skippenite (Bi2Se2Te) by PET-OMat-S+D3(BJ) (machine-learned potential) => V/N 30.1 Å³ per atom; vs lab value: volume = 29.43 Å³/atom (diffraction)
Nb6AlGa (Pm-3) by PW91 => V/N 17.4 Å³ per atom
ordered In0.5Al0.5N (R3m) by MACE-MPA-0 (machine-learned potential) => V/N 13.1 Å³ per atom
Sc3CdAg2Sn3 (Amm2) by GGA-PBE => V/N 22.5 Å³ per atom
matlockite-type BiOCl by SevenNet-l3i5+D3(BJ) (machine-learned potential) => V/N 18.6 Å³ per atom; vs lab value: volume = 18.52 Å³/atom (diffraction)
ordered CdSe0.25Te0.75 (Cm) by r²SCAN => V/N 33.6 Å³ per atom
MnFe2Co2 (C2/m) by GGA-PBE => V/N 11.7 Å³ per atom
face-centered cubic Au by PW91 => V/N 18.2 Å³ per atom; vs lab value: volume = 16.96 Å³/atom (diffraction)
ZrSiC2 (P63mc) by PET-MAD-S 1.6 (machine-learned potential) => V/N 13.4 Å³ per atom
SiGe2C5 (I-42m) by SCAN => V/N 9.8 Å³ per atom
MoPt2 (Immm) by MEAM (force field) => V/N 14.9 Å³ per atom; vs lab value: volume = 15.06 Å³/atom (diffraction)
SnGeSe2 (P4/mmm) by r²SCAN+rVV10 => V/N 24.4 Å³ per atom
As2SeS2 (Cm) by r²SCAN+rVV10 => V/N 22.4 Å³ per atom
NaSn3 (Pm-3m) by r²SCAN => V/N 26.2 Å³ per atom
HfTiGeSi3 (C2) by MACE-MPA-0 (machine-learned potential) => V/N 15.6 Å³ per atom
ZrSnN2Cl2 (Pmm2) by LDA => V/N 18.5 Å³ per atom
MoReS2Te2 (Imm2) by GGA-PBEsol => V/N 21.2 Å³ per atom
TaNbC2 (C2/m) by PET-OMat-S (machine-learned potential) => V/N 11.3 Å³ per atom
AlGa5N6 (P31m) by MACE-MPA-0+D3(BJ) (machine-learned potential) => V/N 11.3 Å³ per atom
PtFeNi6 (Fm-3m) by EAM (force field) => V/N 11.1 Å³ per atom
YSbI6 (R3) by PBE+D3(BJ) => V/N 40.9 Å³ per atom
MnCo2 (P-3m1) by PET-OMat-S (machine-learned potential) => V/N 10.2 Å³ per atom
InBP2 (P3m1) by MACE-MPA-0 (machine-learned potential) => V/N 18.3 Å³ per atom
Ta2V2C3N (Fmm2) by r²SCAN => V/N 10.2 Å³ per atom
LiInF4 (Cmmm) by GGA-PBEsol => V/N 12.2 Å³ per atom; vs lab value: LiInF4 (Pbcn): volume = 11.54 Å³/atom (diffraction)
TaWMo (Fmm2) by EAM (force field) => V/N 16.4 Å³ per atom
ZnSnO3 (C2/m) by SevenNet-0+D3(BJ) (machine-learned potential) => V/N 13.0 Å³ per atom
NbN (Fm-3m) by r²SCAN => V/N 10.7 Å³ per atom; vs lab value: volume = 10.47 Å³/atom (diffraction)
Ga2BAl3As6 (P31m) by SevenNet-0 (machine-learned potential) => V/N 21.8 Å³ per atom
B1 KI by GGA-PBE => V/N 46.4 Å³ per atom; vs lab value: volume = 43.78 Å³/atom (diffraction)
BaSrZnAs2 (P3m1) by PET-OMat-S (machine-learned potential) => V/N 30.2 Å³ per atom
In2GaAl2P2As3 (Pm) by PET-OMAD-S (machine-learned potential) => V/N 23.8 Å³ per atom